r2SCAN+U run on Na3Dy4BiCu24O32 (Im-3) finished: volume per atom = 10.8 Å³ per atom
r²SCAN run on CoIr3 (I4/mmm, no. 139) finished: volume per atom = 13.6 Å³ per atom
HSE06 run on zinc-blende RuC finished: volume per atom = 11.4 Å³ per atom
r²SCAN run on Nb2Co3Rh3 (Im-3m) finished: volume per atom = 13.4 Å³ per atom
r²SCAN run on Cu6IrO8 (P2/m, no. 10) finished: volume per atom = 12.1 Å³ per atom
LDA run on NbPd (Pnma) finished: volume per atom = 15.6 Å³ per atom
r²SCAN run on Sc2Hf4TiTaN10 (Cm, no. 8) finished: volume per atom = 11.4 Å³ per atom
r2SCAN+D4 run on Lu2Te3 (C2/m, no. 12) finished: volume per atom = 33.1 Å³ per atom
r2SCAN+rVV10 run on EuAg2NiC16N12 (Pm) finished: volume per atom = 14.4 Å³ per atom
r²SCAN run on Hf4ZnGa11 (P4mm) finished: volume per atom = 16.6 Å³ per atom
r2SCAN+rVV10 run on CsLi2Bi (P-3m1) finished: volume per atom = 31.9 Å³ per atom
HSE06 run on Cd2GeSiN4 (Pc, no. 7) finished: volume per atom = 12.4 Å³ per atom
HSE06 run on Cu2Si2O5 (P2/c, no. 13) finished: volume per atom = 16.4 Å³ per atom
r²SCAN run on Ca2Zr10Sb2N5 (I-4m2, no. 119) finished: volume per atom = 18.9 Å³ per atom
r2SCAN+rVV10 run on V2W8Mo2O35 (P-1, no. 2) finished: volume per atom = 13.3 Å³ per atom
r²SCAN run on LiSc3O4 (I4/mmm, no. 139) finished: volume per atom = 10.3 Å³ per atom
r²SCAN run on TaWCoNiB2 (Pmn21, no. 31) finished: volume per atom = 10.4 Å³ per atom
r²SCAN run on FeCu2Al7 (P4/mnc, no. 128) finished: volume per atom = 14.4 Å³ per atom; vs lab value: volume = 14.92 Å³/atom (diffraction)
r2SCAN+rVV10 run on LiAl5As4S2 (Pmc21) finished: volume per atom = 21.8 Å³ per atom
r²SCAN run on orthorhombic BeSiN2 (Pna21, no. 33) finished: volume per atom = 8.3 Å³ per atom; vs lab value: volume = 8.36 Å³/atom (diffraction)
r²SCAN run on MgMn2Rh4Hg2H (I4/mmm, no. 139) finished: volume per atom = 14.5 Å³ per atom
r2SCAN+rVV10 run on CsNi3In5 (P6/mmm) finished: volume per atom = 25.4 Å³ per atom
r²SCAN run on ScHgB (R-3m, no. 166) finished: volume per atom = 16.0 Å³ per atom
r2SCAN+rVV10 run on ordered RuTe1.75Se0.25 (R3, no. 146) finished: volume per atom = 21.5 Å³ per atom